Computed values

| Formula | Space group | System | Functional | Remark | Result | measured |
|---|---|---|---|---|---|---|
| FeCo5Ga2 | P4/mmm | - | DFT (r2SCAN) | - | net magnetic moment μ 1.35 μB/atom | - |
| Ba3SiO5 | I4/mcm | - | diffusion Monte Carlo on cohesion (with LDA's fixed nodes, against r2SCAN+rVV10) | - | DMC correction to the cohesive energy -0.24 eV atom⁻¹ | - |
| rhombohedral iron nickel silicide (Fe₃NiSi) | R-3m | double counting: fixed, bands: r2scan, kelvin: 600 | r2SCAN+DMFT at 600 K with a fixed double counting, paramagnetic | - | band gap of the paramagnetic state from DMFT 0.0 eV; maximum single-axis long-lived local moment of the paramagnetic phase from DMFT 2.29 Bohr magnetons; largest unscreened (instantaneous) local moment along one axis within DMFT 2.57 Bohr magnetons | - |
| rhombohedral Sb₂TeI | R-3m | - | hybrid DFT (HSE06) | - | calculated direct gap Eg^dir 0.50 eV | - |
| tetragonal Ga₂SiSe | I-42d | - | r2SCAN+rVV10 | - | atomic volume 22.9 Å³ per atom | - |
| SnI2Br2 | C2/c | (10-1) surface | r2SCAN+rVV10 | - | surface formation energy 0.11 J m-2 | - |
| cubic protactinium germanide (Pa₃Ge) | Pm-3m | - | DFT (r2SCAN) | - | atomic volume 22.4 Å³ per atom | - |
| orthorhombic LaCo₂GeN | Cmcm | - | DFT (r2SCAN) | - | bulk modulus 128 GPa | - |
| cubic intermetallic Ti₃Pt | Pm-3n | - | DFT (r2SCAN) | the magnetic order is undecided | highest magnetic moment on any atom 0.42 Bohr magnetons; net magnetization 0.09 T; absolute DOS spin polarization at EF 3 %; min(E_non-FM) − EFM -8 meV per magnetic atom | - |
| cristobalite-like GeSe2 | I-42d | - | hybrid DFT (HSE06) | - | calculated direct gap Eg^dir 2.71 eV | GeSe2 (P21/c): band gap = 2.5 eV (crystalline) |
| trigonal NiAsO₃ | P-31m | - | r2SCAN+U | - | bulk modulus 103 GPa | - |
| trigonal calcium platinum silicide (Ca₂Pt₁₂Si₇) | P-3 | (3-2-11) face | DFT (r2SCAN) | - | electron work function 4.59 eV | - |
| monoclinic Li₂SO₄·H₂O | P2₁ | (001) face | DFT (r2SCAN) | - | IP 7.32 eV | - |
| orthorhombic intermetallic AuGa | Pnma | (100) face | DFT (LDA) | - | surface formation energy 1.13 J m-2 | - |
| tetragonal intermetallic CaCoIn₅ | P4/mmm | - | the RPA on formation and cohesion (on r2SCAN's orbitals) | from fcc In | formation energy E_f at the RPA level -0.19 eV atom⁻¹ | - |
| hexagonal intermetallic Co₃Ni | P6₃/mmc | - | r2SCAN+DMFT at 600 K with a fixed double counting, paramagnetic | - | band gap of the paramagnetic state from DMFT 0.0 eV; largest unscreened (instantaneous) local moment along one axis within DMFT 1.58 Bohr magnetons; maximum single-axis long-lived local moment of the paramagnetic phase from DMFT 0.76 Bohr magnetons | - |
| tetragonal manganese nitride (Mn₄N₃) | P4/mmm | - | r2SCAN with spin-orbit coupling, self-consistent | - | self-consistent r2SCAN magnetocrystalline anisotropy constant K -1.30 MJ/m³; MAE per magnetic atom (r2SCAN, self-consistent) -0.144 meV | - |
| Li2BeSiO4 | Pc | - | DFT (r2SCAN) | - | bulk modulus 116 GPa | - |
| rhombohedral niobium nitride (Nb₃N₂) | R-3c | - | DFT (r2SCAN) | - | modulus of rigidity 130 GPa; E 339 GPa | - |
| monoclinic potassium sodium tungsten oxide (KNa₃WO₅) | C2/m | - | DFT (r2SCAN) | - | atomic volume 14.6 Å³ per atom | volume = 15.13 Å³/atom (diffraction) |
| MnV2TeO7 | P-1 | - | PBEsol+DMFT at 600 K | - | magnetic-ion character at the poorer band edge in DMFT, set to 0 if gapless or if a wide band determines the gap 42 % | - |
| orthorhombic barium copper fluoride (Ba₂CuF₆) | Cmce | - | G0W0 from HSE06 | - | spin-conserving Eg^dir (G0W0/HSE06) 6.83 eV; energy separation between spin-up and spin-down conduction band minima from one-shot GW on HSE06 1.69 eV; G₀W₀(HSE06) fundamental gap 6.83 eV; VBM spin splitting (G0W0, HSE06 starting point) 0.28 eV | - |
| rhombohedral iridium trioxide | R-3c | - | DFT (r2SCAN) | - | mass density 9.37 g/cc; ΔE vs. competing phases 110 meV/atom; cohesive energy (E_coh) 4.52 eV atom⁻¹; total DOS at the Fermi energy 0.44 per eV per atom | - |
| tetragonal niobium vanadium phosphide (NbV₂P) | P4₂/n | ISPIN = 1 | DFT (r2SCAN) | - | ΔHf -0.71 eV atom⁻¹ | - |
| V₂GaN MAX phase | - | - | DFT (r2SCAN) | - | atomic volume 11.7 Å³ per atom | - |
| rhombohedral intermetallic LaThCo₄ | R3m | - | DFT (r2SCAN) | - | calculated VBM–CBM gap 0.00 eV | - |
| orthorhombic indium aluminum nitride (InAl₂N₃) | Cmc2₁ | - | GW (G0W0 from r2SCAN) | - | calculated VBM–CBM gap 3.03 eV | - |
| monoclinic NaYMnWO₆ | P2₁ | - | r2SCAN+U | - | modulus of rigidity 62 GPa; E 160 GPa | - |
| orthorhombic perovskite yttrium scandate | - | - | DFT (r2SCAN) | - | r2SCAN-calculated ε_inf 4.35 | - |
| tetragonal lead telluride (PbTe₂) | I4/mcm | (111) face | r2SCAN+rVV10 | - | surface formation energy 0.38 J m-2 | - |
| hexagonal FeInO₃ | P6₃/mmc | - | hybrid DFT (HSE06) | - | E (HSE06) 205 GPa; elastic shear modulus μ at the HSE06 level 77 GPa; B (HSE06) 191 GPa; ratio of Young's modulus to density 33.1 GPa cm³/g | - |
| monoclinic strontium zinc molybdenum oxide (Sr₂ZnMoO₆) | P2₁/c | - | DFT (r2SCAN) | - | r2SCAN-calculated ε_inf 4.83 | - |